DFT-PBE predicts that Mg8SiGe3 (Pm-3m) has a lattice constant a of 6.397 Å.
MACE-MPA-0 (machine-learned potential) gives the (11-20) surface of TaVC (P3m1) (6.0 Å film) a surface energy of 3.0 J/m².
PBE+D3(BJ) predicts that Al2AsPO8 (P222) has a lattice constant a of 4.802 Å, a lattice constant b of 5.052 Å and a lattice constant c of 7.239 Å.
DFT-PBE gives the (110) surface of ScVMnCo (P4mm) (8.3 Å film) (remark: doubtful) a density of states within about 0.2 eV of the Fermi level of 1.097 states/eV per atom.
DFT-r2SCAN predicts that SnTiO4 (P312) (remark: doubtful) has a hole mass (harmonic mean over directions) of 4.308 m_e.
BLYP predicts that the (010) GeSc2SeTe3 surface (Imm2) (8.8 Å film) (remark: doubtful: it includes the strain energy of another functional's geometry) has a surface energy of 0.1 J/m².
PET-OMat-S (machine-learned potential) gives selenium-site sulfur (SSe) (next to 3 Hf) in TaHfSe4 (P-3m1) (1 in 16) (remark: doubtful: it includes the strain energy of another functional's geometry) a substitution energy of -0.4 eV.
DFT-PBEsol predicts that neutral oxygen in an interstitial position (O_{i}) in AgAu3 (C2/m) (36-atom cell) has a largest shift of a host atom of 0.256 Å.
AM05 gives the (100) epsilon-SnAg3 surface (4.8 Å film) a density of states within about 0.2 eV of the Fermi level of 0.471 states/eV per atom.
DFT-PBEsol gives gallium-I a volume of 19 Å³ per atom. When it is measured, the volume is 19.47 Å³/atom (diffraction).
PET-OMat-S (machine-learned potential) gives the (110) ordered Sc0.8Ga0.2N surface (C2/m) (11.9 Å film) a surface energy of 2.4 J/m².
DFT-r2SCAN predicts that HgYCsS3 (Cmcm) has a volume of 29 Å³ per atom.
DFT-PBE gives Ru2RhAl3 (P-3m1) (remark: doubtful) a density of states within about 0.4 eV of the Fermi level of 0.515 states/eV per atom.
DFT-PBEsol gives the (100) Al2NiCo surface (P21) (9.1 Å film) a density of states within about 0.2 eV of the Fermi level of 0.604 states/eV per atom.
DFT-HSE06 gives the (010) ordered MgS0.5Te0.5 surface (Cm) (6.5 Å film) an ionization potential of 6.1 eV.
DFT-PBEsol gives Au substituting for Rh in B2 FeRh (Pm-3m) (1 in 16) a density of states within about 0.4 eV of the Fermi level of 1.117 states/eV per atom, a spin polarisation near the Fermi level of -65.17 %, a net spin moment of the cell of 65.37 μB and a largest spin moment on one atom of 3.116 μB.
DFT-PBEsol predicts that boron-site silicon (SiB) in a sheet of boron nitride (BN) (11.1% Si) (remark: doubtful) has an electron affinity of 3.1 eV.
DFT-PBE gives ordered PbZr0.5Ti0.5O3 (Imm2) a mean distance from Ti to its 6 nearest neighbours of 2.014 Å.
B3PW91 gives ordered In0.5Al0.25Ga0.25As0.75Sb0.25 (Pm) (remark: doubtful: the step to a band edge, which was taken from another method's bands, may not hold here) a theoretical band gap of 0.0 eV.
DFT-PBE gives ZnAuLa2 (P4/mmm) a bulk modulus of 54 GPa.
WC gives AlInO3 (R3c) (remark: doubtful: it includes the strain energy of another functional's geometry) an energy of mixing from In2O3 and Al2O3 in the R-3c structure of 41.83 meV/atom.
PET-OMAD-S+D3(BJ) (machine-learned potential) gives a neutral selenium antisite on the sulfur site (SeS) in ordered HfS0.5Se1.5 (P3m1) (under -2% of biaxial strain in the (0001) plane, 24-atom cell, from the pure elements) a formation energy of 0.6 eV.
HSE06@PBE gives the (100) surface of ZnSnO3 (C2/m) (12.6 Å film) a theoretical band gap of 2.2 eV. In experiments on bulk ZnSnO3 (R-3), the optical gap is 3.7 eV (at an unstated temperature, by optical absorption).
r2SCAN+D3(BJ) predicts that 4H-cadmium iodide has a theoretical band gap of 2.7 eV. Experiment gives it a band gap of 3.2 eV (an indirect gap, at an unstated temperature, by optical absorption, on a single crystal).